Calculated properties

## CaPd2Zn3 (space group Cmcm)
DFT-r2SCAN results
mean atomic volume: 18.0 A^3/atom

## intermetallic CoRuIr6 (space group P4/mmm)
DFT-r2SCAN results
shear modulus: 220 GPa
tensile modulus: 543 GPa
Poisson ratio: 0.24
density ρ: 19.8 g/cm^3
bulk modulus: 343 GPa
elastic anisotropy index Aᵁ: 0.25

## Na2PtF6 (sodium hexafluoroplatinate(IV)) (space group P321)
r2SCAN shifted to the HSE06 gap results
RI (long-wavelength limit): 1.52
ε_∞: 2.31
real refractive index (589 nm): 1.53
zero-frequency electronic birefringence Δn(0): 0.021
Δn at 589 nm: 0.023
Abbe number: 49
experiment: refractive index 1.469 (single crystal, middle principal value)

## Hf2ZrCoCu2Al3 (space group Amm2)
DFT-r2SCAN results
reflectance at 450 nm: 50 %
reflectance at 550 nm: 50 %
reflectance at 633 nm: 54 %
reflectance at 650 nm: 55 %

## ordered GeTe0.8Se0.2 (space group I4/mmm)
r2SCAN+rVV10 results
mean Bader charge on germanium atoms: 0.48 e
mean Bader charge on tellurium atoms: -0.42 e
mean Bader charge on selenium atoms: -0.71 e

## In4Sn4Bi (space group I4/mmm)
DFT-r2SCAN results
computed band gap E_g: 0.00 eV

## silver hafnium sulfide Ag2HfS3 (space group Cmce)
DFT-r2SCAN results
incompressibility: 77 GPa

## AgHg2AsO4 (space group Pbam)
DFT-r2SCAN results
mean atomic volume: 16.6 A^3/atom
experiment: volume 16.38 Å³/atom (diffraction)

## magnesium chromium oxide Mg3Cr2O8 (space group C2221)
r2SCAN+U results
zz component of the Cr electric-field-gradient tensor in its principal axis system: 7.68 ×10²¹ V/m²
EFG asymmetry parameter η at the Cr site: 0.57
Cr quadrupolar coupling constant C_Q (absolute value): 27.8 MHz
highest Cr NQR frequency: 14.7 MHz

## KMn5Cl12 (space group P21/m)
r2SCAN+U+rVV10 results
avg. Bader vol. (K): 19.2 Å^3
avg. Bader vol. (Mn): 11.1 Å^3
avg. Bader vol. (Cl): 29.5 Å^3

## BaLaSi4N7 (space group P63mc)
r2SCAN+SOC results
VB spin splitting: 0.00 meV
spin-orbit-induced spin splitting in the conduction band: 0.00 meV

## lanthanum gold tin germanide La2Au2SnGe (space group P3m1)
DFT-r2SCAN results
Sn 5s orbital occupancy per atom: 1.4
mean energy of the filled tin 5s states measured from the Fermi level: -7.91 eV
Sn 5p orbital occupancy per atom: 3.1
mean energy of the filled tin 5p states measured from the Fermi level: -2.60 eV
Ge 4s orbital occupancy per atom: 1.5
mean energy of the filled germanium 4s states measured from the Fermi level: -8.82 eV